{"formula": "Ru2Ge3", "sg": "P-4c2", "case": "at 3 GPa", "xc": "HSE", "change in volume [%]": -1.516}
{"formula": "Cu2ZrP2", "sg": "P-3m1, no. 164", "xc": "PET-OMAD-S (machine-learned potential)", "formation energy [eV per atom]": -0.73}
{"formula": "rock-salt CdS", "sg": "Fm-3m", "case": "+3% biaxial strain in the (111) plane, other dimensions held", "measured": "unstrained CdS (P63mc): band gap = 2.42 eV", "xc": "SCAN0", "calculated smallest direct gap [eV]": 3.161}
{"formula": "ZnInAlS4", "sg": "I-4, no. 82", "case": "+1.5% biaxial strain in the (100) plane", "xc": "HSE", "calculated smallest direct gap [eV]": 3.214, "energy relative to the unstrained cell [meV/atom]": 1.963, "mean in-plane stress, positive in tension [GPa]": 0.895}